Computed values

## Cs2SrCdCl6 (Fm-3m, #225)
mBEEF results
calculated direct band gap: 4.968 eV

## molybdenum(III) bromide (MoBr3) (R-3c, #167)
mBEEF results
remark: not the ground state
total magnetic moment per atom: 0.75 μ_B/atom

## HfZrCO (P4/mmm, #123)
DFT-LDA results
single-crystal elastic constant C13: 95.55 GPa
single-crystal elastic constant C33: 618.2 GPa
single-crystal elastic constant C44: 105.5 GPa
polycrystalline Poisson's ratio ν (Hill average): 0.268
longitudinal acoustic velocity (polycrystalline average): 6.539 km s⁻¹
v_t (polycrystal): 3.682 km s⁻¹

## TlTeH (P-1)
rVV10 results
remark: doubtful
wavenumber of the lowest-lying optical phonon at the Brillouin zone centre (negative if imaginary): -66.70 cm^-1

## aluminium monotelluride (AlTe) (Fm-3m, #225), ε = +1.5% along [001], all other strain components zero
HSE results
wavenumber of the lowest-lying optical phonon at the Brillouin zone centre (negative if imaginary): 88.60 cm^-1

## n = 3 Ruddlesden–Popper Sr4Ti3O10, (110) in-plane biaxial strain of +1.6%, no out-of-plane cell relaxation
GGA-PBEsol results
remark: without LO-TO splitting
highest Γ-point phonon frequency: 686 cm^-1

## Cd4ZnSeTe4 (R3m, #160)
PET-OMat-S (machine-learned potential) results
remark: without LO-TO splitting
highest Γ-point phonon frequency: 179 cm^-1

## Rb2Sc2F4Br3Cl (I4mm), -1.5% biaxial strain in the (001) plane
GGA-PBEsol results
remark: without LO-TO splitting
highest Γ-point phonon frequency: 603 cm^-1

## CaAg2Zn2 (I4/mmm, #139)
PBEsol+U results
electronic DOS in a window of about ±0.2 eV centered on the Fermi energy: 0.440 states/eV per atom

## Cu4Zn2Si2Se5S3 (P1, #1), +4.5% shear, axes [001] and [100]
GW (G0W0@HSE06) results
calculated direct band gap: 2.164 eV

## CsRb2NaF4 (Imm2)
PBE0 results
volume: 22.3 Å³/atom

## Ga4AlAs2P3 (Imm2)
GGA-PBEsol results
K_0: 79 GPa

## CsRb3Te2 (P-4m2, #115)
vdW-DF results
enthalpy of formation: -1.24 eV/atom

## Mg6ZnO7 (I4/mmm, #139), +0.8% isotropic strain within the (110) plane
TASK results
calculated E_gap: 4.55 eV

## TaRuBi (F-43m, #216)
GGA-PBEsol results
electron effective mass: 0.20 m_0

## LiLuC2O6 (R-3, #148), uniaxial strain ε = +0.8% along [0001]
r2SCAN+D4 results
volume: 10.4 Å³/atom

## ScAlN2 (P4/mmm, #123), -0.8% isotropic strain within the (001) plane
GGA-PBEsol results
E(ε) − E(0): 2.006 meV atom⁻¹
avg. in-plane stress (+ = tension): -3.919 GPa

## TiTaMnNi (F-43m)
r2SCAN+SOC results
volume: 13.7 Å³/atom

## CsK2YNb2O8 (P-3m1, #164)
SevenNet-l3i5 (machine-learned potential) results
G_H: 24.37 GPa
polycrystalline Young's modulus (Hill): 60.22 GPa
single-crystal elastic constant C11: 87.75 GPa
single-crystal elastic constant C12: 31.23 GPa
single-crystal elastic constant C13: 14.48 GPa
single-crystal elastic constant C33: 57.80 GPa

## KTlSr2Br6 (R3)
GGA-PBEsol results
remark: without LO-TO splitting
highest Γ-point phonon frequency: 147 cm^-1

## YLaIrZn (F-43m, #216)
PBEsol+SOC results
electronic DOS in a window of about ±0.2 eV centered on the Fermi energy: 0.547 states/eV per atom
avg. Fermi velocity v_F: 5.207 10⁵ m/s

## Fr2KYCl6 (Fm-3m)
LDA+SOC results
enthalpy of formation: -2.33 eV/atom

## IrAg2CuAl4 (P3m1, #156)
MS2 results
remark: doubtful: it includes the strain energy of another functional's geometry
enthalpy of formation: -0.29 eV/atom

## Fe2CoNiPd4P4 (I-42m, #121), +6.75% shear, axes [100] and [001]
HSE results
calculated E_gap: 0.00 eV

## IrRu3 (P63/mmc, #194)
r²SCAN results
electronic DOS in a window of about ±0.4 eV centered on the Fermi energy: 0.820 states/eV per atom
G_H: 206.2 GPa
polycrystalline Young's modulus (Hill): 517.6 GPa
single-crystal elastic constant C11: 637.1 GPa
single-crystal elastic constant C12: 204.8 GPa
single-crystal elastic constant C13: 193.2 GPa

## MgCd3Se4 (Cm)
PET-OMAD-S (machine-learned potential) results
K_0: 50 GPa

## Ba2SrZnS4 (Cmmm, #65)
mTASK results
calculated E_gap: 3.02 eV

## Zn5OSe4 (I-4m2, #119)
r²SCAN results
electron effective mass: 0.13 m_0

## vanadium(IV) selenide (VSe2) (R-3m, #166)
r2SCAN+D3(BJ) results
electronic DOS in a window of about ±0.2 eV centered on the Fermi energy: 0.540 states/eV per atom
avg. Fermi velocity v_F: 1.557 10⁵ m/s
spin polarization around the Fermi energy: 83.80 %
largest single-site spin moment (m_max): 1.316 μ_B

## NbZr3 (Pmm2, #25)
SOGGA results
enthalpy of formation: 0.09 eV/atom

## cubic perovskite potassium tantalum oxide
HSE results
calculated direct band gap: 4.173 eV
experiment: smallest direct gap 4.35 eV (single crystal, spectroscopic ellipsometry)

## Ca4Ni3PtGa2 (Cm, #8)
PET-OMat-S (machine-learned potential) results
G_H: 31.10 GPa
polycrystalline Young's modulus (Hill): 80.04 GPa
max. Γ phonon freq. (computed cell): 230.3 cm^-1
mixing energy relative to Ca2Ni2Ga and Ca2Pt2Ga in the Immm structure: -7.943 meV atom⁻¹
polycrystalline Poisson's ratio ν (Hill average): 0.287
longitudinal acoustic velocity (polycrystalline average): 4.330 km s⁻¹